First-principles data

Task: estimate the DFT (r2SCAN) result for TiAg2 (space group P6/mmm, No. 191).
Answer: lattice constant a 4.660 Å and lattice constant c 2.702 Å

Task: estimate the DFT (r2SCAN) result for SrHfIr2Al (space group I-4m2, No. 119).
Answer: lattice constant a 4.269 Å, lattice constant c 11.39 Å, density 10.84 g/cm³, mean distance to the nearest neighbour 2.759 Å and shortest distance between two atoms 2.625 Å

Task: estimate the DFT-PBEsol result for SrAg3Ga4 (space group P4/mmm, No. 123) (remark: doubtful: the k-mesh, or the interpolation on it, may be too coarse).
Answer: lattice constant a 4.355 Å and lattice constant c 8.645 Å

Task: estimate the DFT (r2SCAN) result for the point defect Zn(Ga) in Ba5InGa2 (space group Fmmm, No. 69) (1/8 substitution).
Answer: lattice constant a 12.52 Å, lattice constant b 12.55 Å, lattice constant c 17.28 Å, mean distance from the doped site to its nearest neighbour 2.447 Å and change in volume per atom 0.194 %

Task: estimate the DFT-PBEsol result for GdAlO3 perovskite (space group Pnma).
Answer: lattice constant a 5.311 Å, lattice constant b 7.427 Å, lattice constant c 5.228 Å, density 7.481 g/cm³, mean distance to the nearest neighbour 1.979 Å and shortest distance between two atoms 1.903 Å
As measured, it has a = 5.29, b = 7.44, c = 5.25 Å (powder XRD, on the paper's own axes) and a density of 7.44 g/cm³ (perovskite, from unit-cell volume).

Task: estimate the DFT-PBEsol result for SnF3 (space group Fm-3m, No. 225).
Answer: lattice constant a 8.692 Å
In experiments on it, a = 8.321 Å (γ, ordered ReO3 type, 497 K, neutron powder diffraction).

Task: estimate the DFT (r2SCAN) result for the point defect Pb(Sn) in Au5Sn (space group R32, No. 155) (1/4 substitution) (remark: doubtful: the k-mesh, or the interpolation on it, may be too coarse).
Answer: lattice constant a 5.183 Å and lattice constant c 14.42 Å

Task: estimate the hybrid DFT (HSE06) result for the point defect La(Y) in tetragonal YLF (1/4 substitution).
Answer: lattice constant a 5.219 Å, lattice constant c 10.96 Å, mean distance from the doped site to its 8 nearest neighbours 2.407 Å and change in volume per atom 3.715 %

Task: estimate the DFT (r2SCAN) result for Ta2W4Mo (space group Cm, No. 8).
Answer: lattice constant a 18.35 Å, lattice constant b 4.517 Å and lattice constant c 2.777 Å

Q: What does DFT (r2SCAN) give for Cd3Zn3S2Se4 (space group Pm, No. 6)?
A: The lattice constant a is 7.105 Å, the lattice constant b is 4.090 Å and the lattice constant c is 10.12 Å.

Task: estimate the hybrid DFT (HSE06) result for Li4SrBi2 (space group R-3m, No. 166).
Answer: lattice constant a 4.794 Å, lattice constant c 25.70 Å, density 5.194 g/cm³, mean distance to the nearest neighbour 2.915 Å and shortest distance between two atoms 2.784 Å

Task: estimate the DFT (r2SCAN) result for the point defect Zn(Mg) in Ba3MgO (space group Pm-3m, No. 221) (1/8 substitution).
Answer: lattice constant a 5.573 Å, mean distance from the doped site to its 12 nearest neighbours 3.891 Å and change in volume per atom -0.881 %

Task: estimate the DFT (r2SCAN) result for Mn substituting for Ti (site 1 of 3) in Ti5Si (space group Cmmm) (1 in 30).
Answer: lattice constant a 4.020 Å, lattice constant b 11.86 Å, lattice constant c 3.993 Å, mean distance from the doped site to its 12 nearest neighbours 2.740 Å and change in volume per atom -1.549 %

Q: What does DFT (r2SCAN) give for Zn substituting for Mg in Mg2Hf2Ti (space group I4/mmm) (1 in 10)?
A: The lattice constant a is 3.013 Å, the lattice constant c is 23.00 Å, the mean distance from the doped site to its 12 nearest neighbours is 3.110 Å and the change in volume per atom is -1.684 %.

Q: What does DFT (r2SCAN) give for Cu2TeSe3 (space group Cc, No. 9)?
A: The lattice constant a is 6.773 Å, the lattice constant b is 11.56 Å and the lattice constant c is 7.582 Å.

Task: estimate the DFT (r2SCAN) result for the point defect P(S) (site 1 of 2) in Cu2Al2S3Te (space group C2, No. 5) (1/12 substitution).
Answer: lattice constant a 12.18 Å, lattice constant b 5.446 Å, lattice constant c 5.474 Å, mean distance from the doped site to its 4 nearest neighbours 2.273 Å and change in volume per atom 0.254 %